Simulation summary

Q: What does r2SCAN meta-GGA give for Li2TiO2 (P3m1)?
A: The volume is 11.1 Å³/atom.

Q: What does r2SCAN+rVV10 give for the (201) facet of KAgSe2 (P4/mbm)?
A: The surface energy is 0.36 J/m2.

Task: estimate the r2SCAN+rVV10 result for the (100) surface of Au2Zn3 (Fdd2).
Answer: work function 4.74 eV

Q: What does r2SCAN meta-GGA give for Li2La2Pr4Ga (I4/mmm)?
A: The energy above competing phases is 48 meV/atom and the states at Fermi level is 0.67 per eV per atom.

Q: What does Boltzmann equation in r2SCAN give for corundum-type Mg4Ta2O9?
A: The share of the lattice thermal conductivity that is tunnelling between modes at 300 K by the Boltzmann equation in r2SCAN is 6.70 %, the ratio of the best direction's lattice thermal conductivity to the worst's at 300 K by the Boltzmann equation in r2SCAN is 1.12, the lattice thermal conductivity in its worst direction at 300 K by the Boltzmann equation in r2SCAN is 7.52 W/(m K), the mean width of the phonons, as a share of their frequency, at 300 K by the Boltzmann equation in r2SCAN is 1.62 %, the mean lattice thermal conductivity at 300 K by the Boltzmann equation in r2SCAN is 7.82 W/(m K) and the mean lattice thermal conductivity in r2SCAN at 300 K in grains of 20 nm is 2.6 W/(m K).

Task: estimate the r2SCAN with independent particles and HSE06's gap, where absorption reaches 1 per μm result for ZnGa4Se5 (P-3m1).
Answer: photon energy at which absorption reaches 1 per μm 1.73 eV

Task: estimate the r2SCAN+rVV10 result for KLiZn2As2 (P-3m1).
Answer: volume 20.6 Å³/atom

Task: estimate the r2SCAN meta-GGA result for Ga3Ge3RuSi2AsO8 (R3).
Answer: energy of formation -1.49 eV/atom

Q: What does r2SCAN+U give for Mg6CoO8 (Fm-3m)?
A: The bulk modulus is 154 GPa.

Q: What does r2SCAN+rVV10 give for Sb(BO3)(TeO3) (P21)?
A: The energy of formation is -1.66 eV/atom.

Task: estimate the AMSET without the carriers' screening of phonons (r2SCAN's bands fitted to HSE06's, with spin-orbit coupling) result for Cu2AuTaTe4 (P-42m) (temperature: 600, bands: hse06, carriers: electrons, doping: 19).
Answer: mobility of electrons at 600 K by AMSET 37 cm²/(V s), mobility of electrons at 600 K by AMSET along the second-best axis 43 cm²/(V s), share of polar phonons in the pure crystal's scattering of electrons at 600 K 83 %, rate at which polar phonons scatter electrons in the pure crystal at 600 K 32.8 per ps, mobility with 10¹⁹ electrons per cm³ at 600 K by AMSET 25 cm²/(V s) and conductivity with 10¹⁹ electrons per cm³ at 600 K by AMSET 41 S/cm

Task: estimate the r2SCAN+rVV10 result for La3SnO (Pm-3m).
Answer: shear modulus 39 GPa and Young's modulus 100 GPa

Task: estimate the r2SCAN+rVV10 result for MnAlSi (Fdd2).
Answer: energy of formation -0.28 eV/atom

Q: What does HSE06 hybrid DFT give for Na3Li3Lu4O9 (P21/m)?
A: The energy of formation is -2.73 eV/atom.

Q: What does r2SCAN+rVV10 give for InGaTe3Se2 (Cm) (temperature: 300)?
A: The lattice thermal conductivity in its best direction at 300 K by the Boltzmann equation in r2SCAN is 4.08 W/(m K), the mean lattice thermal conductivity with one isotope of each element at 300 K by the Boltzmann equation in r2SCAN is 2.01 W/(m K), the share of the heat-carrying phonons' scattering that is by four-phonon collisions at 300 K by the Boltzmann equation in r2SCAN is 12.2 %, the free path beyond which half of the heat is carried at 300 K by the Boltzmann equation in r2SCAN is 17.6 nm, the lattice thermal conductivity along a at 300 K by the Boltzmann equation in r2SCAN is 0.90 W/(m K) and the lattice thermal conductivity along b at 300 K by the Boltzmann equation in r2SCAN is 4.08 W/(m K).

Q: What does DFT (PBEsol) give for LiPt5Cu2Zn2H2 (P4/mmm)?
A: The shear modulus is 63 GPa and the Young's modulus is 170 GPa.

Q: What does r2SCAN+rVV10 give for Au2HgZn2 (I4/mmm)?
A: The volume is 16.9 Å³/atom.

Q: What does r2SCAN meta-GGA give for Sc5MgB4N4 (R-3m)?
A: The shear modulus is 146 GPa and the Young's modulus is 345 GPa.

Task: estimate the r2SCAN meta-GGA result for PbBiTe4 (P-3m1).
Answer: density 7.25 g/cm³, energy above competing phases 32 meV/atom and cohesive energy 2.61 eV/atom

Q: What does r2SCAN meta-GGA give for Be2SiP2Se (I-4m2)?
A: The shear modulus is 69 GPa and the Young's modulus is 167 GPa.

Q: What does DFT (PBEsol) give for Zr9S2 (P21/c) (wavelength: 633, thickness: 10)?
A: The mean absorption of a small sphere in water from 400 to 700 nm is 13.0 μm² per μm³, the mean absorption of a small sphere in water from 700 to 1350 nm is 4.0 μm² per μm³ and the mean ε2 of the transitions between bands from 800 to 2500 nm is 57.1.

Q: What does r2SCAN+rVV10 give for the (012) facet of Sn4Ge4SeS7 (P21)?
A: The surface energy is 0.37 J/m2.

Task: estimate the r2SCAN+rVV10 result for KTlBi2Te4 (R-3m).
Answer: bulk modulus 32 GPa

When Ni3Sb (Pmmn) is measured, the volume is 13.02 Å³/atom (diffraction).
Task: estimate the r2SCAN meta-GGA result for Ni3Sb (I4/mmm).
Answer: volume 12.6 Å³/atom

Q: What does r2SCAN+rVV10 give for RhIrSe3 (R3c)?
A: The volume is 18.8 Å³/atom.

Q: What does r2SCAN disordered spins give for CoNi4 (I4/m) (transition: Curie)?
A: The mean-field Curie temperature from disordered spins is 3183 K.

Task: estimate the r2SCAN meta-GGA result for the (10-11) facet of Na4YSb3Se8 (R-3m).
Answer: surface energy 0.35 J/m2

Task: estimate the r2SCAN meta-GGA result for Y2Mg2Zn15 (R-3m).
Answer: density 6.58 g/cm³, energy above competing phases 12 meV/atom, cohesive energy 2.04 eV/atom and states at Fermi level 0.23 per eV per atom

Task: estimate the r2SCAN+rVV10 result for TbPbSn2 (P4/mmm) (remark: 4f levels left out).
Answer: calculated band gap 0.00 eV

Q: What does r2SCAN+rVV10 give for the (11-26) facet of Li2S (P63/mmc)?
A: The ionization energy is 4.58 eV.

Task: estimate the r2SCAN+U result for Ca3WO6 (Pc).
Answer: net moment 0.00 μB/atom

Task: estimate the r2SCAN meta-GGA result for Cs3KSnO4 (P21/c) (temperature: 300).
Answer: lattice thermal conductivity along c at 300 K by the Boltzmann equation in r2SCAN 0.62 W/(m K)